Mg2Sc2Co intermetallic [I4/mmm], (101) slab, 12.3 Å film / LDA / density of states within about 0.2 eV of the Fermi level 0.766 states/eV per atom / spin polarisation near the Fermi level 1.97 % / largest spin moment on one atom 0.531 μB
strontium vanadium nitride Sr2VN3 [C2/c], Ti substituting for vanadium (Ti_V), 1 in 4 / r²SCAN / computed widest gap near the Fermi level 1.722 eV / computed gap between filled and empty levels 0.000 eV
magnesium cadmium sulfide Mg2Cd3S5 [R3m], Ag substituting for Mg (Ag_Mg) (site 1 of 2), 1 in 8 / r²SCAN / computed widest gap near the Fermi level 1.899 eV / computed gap between filled and empty levels 0.000 eV
tantalum selenide Ta7Se12 [C2/m], atomically thin sheet, 1 layer / r²SCAN+D3(BJ) / mean distance to the nearest neighbour 2.574 Å / height between the outermost atoms 9.810 Å / lattice constant a 5.959 Å
BaV2F6 [P-31m], neutral F vacancy, 27-atom cell, from the pure elements / r²SCAN+D3(BJ)-ATM (remark: not the ground state; doubtful: it includes the strain energy of another functional's geometry) / formation energy 6.18 eV
CaYPt2 intermetallic [P4/mmm], neutral Y antisite on the Pt site (Y_Pt), 32-atom cell, from the pure elements / r²SCAN (remark: doubtful) / formation energy 3.06 eV
Sn3GeS3Se5 [P3m1], In substituting for Sn (In_Sn) (site 2 of 3), 1 in 12 / r²SCAN (remark: doubtful: it includes the strain energy of another functional's geometry) / substitution energy 0.32 eV
Ca2LaIr [Pnma], (100) surface, 11.3 Å film / mBEEF / work function 2.96 eV
zirconium molybdenum germanide Zr2Mo3Ge4 [P21/c] / PET-OMat-S (machine-learned potential) / lowest optical phonon at the zone centre (negative if imaginary) 65.97 cm⁻¹
Cd3HgO4 [Pmmm] / r²SCAN+D3(BJ) / formation energy -1.04 eV/atom
Ru2Rh [P-3m1], (10-10) surface, 9.3 Å film / HSE06 / computed band gap 0.00 eV
HfGeO4 [Cmmm] / GGA-PBEsol / volume 10.9 Å³/atom [experimental value: HfGeO4 (I41/a): volume = 10.34 Å³/atom (diffraction)]
CaHfPd6 [P4/mmm], Ba substituting for Ca, 1 in 4 / HISS / density of states within about 0.4 eV of the Fermi level 0.188 states/eV per atom
gallium oxide Ga2O3 [Pbcn], (100) slab, 11.0 Å film / HSE06 / computed band gap 4.04 eV [experimental value: bulk Ga2O3 (β, C2/m): optical gap = 4.7 eV (single crystal, (100) face, UV transmission)]
iron niobium oxide Fe2Nb2O7 [C2/m], (010) slab, 12.1 Å film / r²SCAN / ionization potential 4.70 eV
nickel selenide NiSe, (110) slab, about 9 Å thick, with Te for the outermost Se / r²SCAN / work function 4.57 eV
KNaGe2As2 [P3m1] / GGA-PBEsol (remark: without LO-TO splitting) / highest zone-center phonon 267 cm-1
TeSe2, Cl substituting for Se (Cl_Se) in a sheet, 1 in 24 / HSE06 (remark: doubtful) / ionization potential 5.73 eV
niobium tungsten molybdenum sulfide NbW2MoS8 [Imm2], Ga substituting for W (Ga_W), 1 in 4 / r²SCAN+D3(BJ) / substitution energy 4.45 eV
TaSi7C8 [R3m] / HSE06 / density of states within about 0.4 eV of the Fermi level 0.100 states/eV per atom
Zr3SSe5 [P31m], sheet, 1 layer / PET-MAD-S 1.6+D3(BJ) (machine-learned potential) / cleavage energy 0.34 J/m2
Ta3W2Mo2 [P-1], (010) surface, 11.9 Å film / GGA-PBEsol / computed band gap 0.00 eV
tungsten oxide WO2 [Pbcn] / GGA-PBEsol / formation energy -1.99 eV/atom [experimental value: WO2 (P21/c): formation enthalpy = -570 kJ/mol, or -1.97 eV/atom (298 K)]
Hf6PdGa2 intermetallic [P-62m], (10-10) slab, 20.2 Å film / HSE06 / computed band gap 0.00 eV
hafnium zirconium niobium sulfide Hf2Zr2NbS10 [P3m1], P substituting for S (P_S) (site 4 of 10), 1 in 30 / rVV10 / substitution energy 2.67 eV
YScMn2CSi2 (010) surface [Cm], 3.7 Å film / HSE06 / magnetic moment 1.16 μB/atom
GaAl2N2P (11-20) surface [P3m1], 10.0 Å film / r²SCAN / electron affinity 4.05 eV
beta-MgMoO4, Pb substituting for Mo (Pb_Mo) (site 1 of 2), 1 in 4 / DSH (remark: doubtful) / computed widest gap near the Fermi level 5.753 eV [experimental value: MgMoO4 (C2/m): optical gap = 4.97 eV (the energy at which the edge's Urbach tails converge, from 100 to 500 K, by optical absorption, on a single crystal)]
Sn2AsTe (11-20) surface [R3m], 4.1 Å film / r²SCAN+rVV10 (remark: doubtful: it includes the strain energy of another functional's geometry) / surface energy 0.39 J/m2
HgZn2SSe2 [Imm2], P substituting for Se (P_Se) (next to 2 Hg and 2 Zn), 1 in 10 / r²SCAN / substitution energy 1.64 eV
BaAg2Ge2, (100) film, about 9 Å thick, with Cd for the outermost Ag / HSE06 (remark: doubtful) / density of states within about 0.2 eV of the Fermi level 0.422 states/eV per atom
strontium bismuth oxide SrBi2O4 [C2/m], Na substituting for Sr (Na_Sr), 1 in 4 / SOGGA / net spin moment of the cell 0.998 μB / largest spin moment on one atom 0.304 μB